First-principles data

| Compound | Symmetry | System | Functional | Result | experimental value |
|---|---|---|---|---|---|
| Hf3TiC2S2 | P-3m1 | - | r²SCAN | length of lattice vector a 3.337 Å; c 23.62 Å; crystal density 9.793 g/cc; mean nearest-neighbour distance 2.344 Å | - |
| Ge1 Pt6 Si2 | Fmmm, #69 | (001) biaxial strain, ε = +1.6% | r²SCAN | length of lattice vector a 5.687 Å; unit cell dimension b 6.152 Å; c 16.68 Å; crystal density 14.79 g/cc; mean nearest-neighbour distance 2.505 Å; shortest Si–neighbor distance in the first coordination shell 2.500 Å | - |
| rhombohedral InSe | - | uniaxially strained by -2% along [1-100] | HSE06+D3 | length of lattice vector a 3.975 Å; c 25.80 Å; crystal density 5.398 g/cc; mean nearest-neighbour distance 2.626 Å; shortest Se–neighbor distance in the first coordination shell 2.626 Å; maximum distance from Se to its first-shell neighbors 2.637 Å | unstrained InSe (rhombohedral, R3m): density = 5.59 g/cm³; unstrained InSe (γ-3R, R3m): a = 4, c = 24.946 Å (single crystal) |
| As1 Nb3 P3 Ta1 | Cm, #8 | pressure: 10 GPa | r²SCAN | length of lattice vector a 11.74 Å; unit cell dimension b 3.309 Å; c 6.668 Å; crystal density 8.386 g/cc; mean nearest-neighbour distance 2.506 Å; shortest As–neighbor distance in the first coordination shell 2.562 Å | - |
| Zr8Ir5RhCo2 intermetallic | Cm, #8 | - | GGA-PBEsol | length of lattice vector a 10.56 Å; unit cell dimension b 8.752 Å; c 7.940 Å; crystal density 11.41 g/cc; mean nearest-neighbour distance 2.610 Å; lattice parameter β (conventional cell) 130.7 degrees | - |
| Hf2Zr2C2SeS | P-6m2 | P-6m2 order with 32% unlike pairs | r²SCAN | length of lattice vector a 3.428 Å; c 12.31 Å; crystal density 8.938 g/cc; mean nearest-neighbour distance 2.412 Å | - |
| naphthalene (C10H8) | - | - | HSE06+D3 | length of lattice vector a 7.863 Å; unit cell dimension b 5.918 Å; c 8.144 Å; crystal density 1.240 g/cc; mean nearest-neighbour distance 1.120 Å; lattice parameter β (conventional cell) 115.1 degrees | a = 5.708, b = 9.068, c = 14.421 Å (single crystal, 173 K, single-crystal X-ray diffraction, on the paper's own axes) |
| Ba2Ag4In3Ga intermetallic | P-4m2, #115 | uniaxially strained by -1% along [110] | r²SCAN | length of lattice vector a 4.787 Å; c 11.44 Å; crystal density 7.099 g/cc; mean nearest-neighbour distance 2.959 Å; shortest Ba–neighbor distance in the first coordination shell 3.631 Å; maximum distance from Ba to its first-shell neighbors 3.765 Å | - |
| Ge1 O10 Sc4 Si1 | I-4m2, #119 | - | HSE | length of lattice vector a 5.659 Å; c 12.79 Å; crystal density 3.571 g/cc; mean nearest-neighbour distance 1.845 Å; shortest Si–neighbor distance in the first coordination shell 1.643 Å; maximum distance from Si to its first-shell neighbors 1.643 Å | - |
| Ni6AgAu intermetallic | P4/mmm, #123 | NM calculation | GGA-PBEsol | length of lattice vector a 3.631 Å; c 7.256 Å; crystal density 11.41 g/cc; mean nearest-neighbour distance 2.564 Å | - |
| Al2 Ca1 Po4 | I422, #97 | - | r²SCAN | length of lattice vector a 8.398 Å; c 6.882 Å; crystal density 6.363 g/cc; mean nearest-neighbour distance 2.848 Å | - |
| CrRu2MgZn | Pmmn | +0.75% biaxial strain in the (100) plane | r²SCAN | length of lattice vector a 2.931 Å; unit cell dimension b 16.30 Å; c 5.903 Å; crystal density 8.096 g/cc; mean nearest-neighbour distance 2.573 Å; shortest Cr–neighbor distance in the first coordination shell 2.503 Å | - |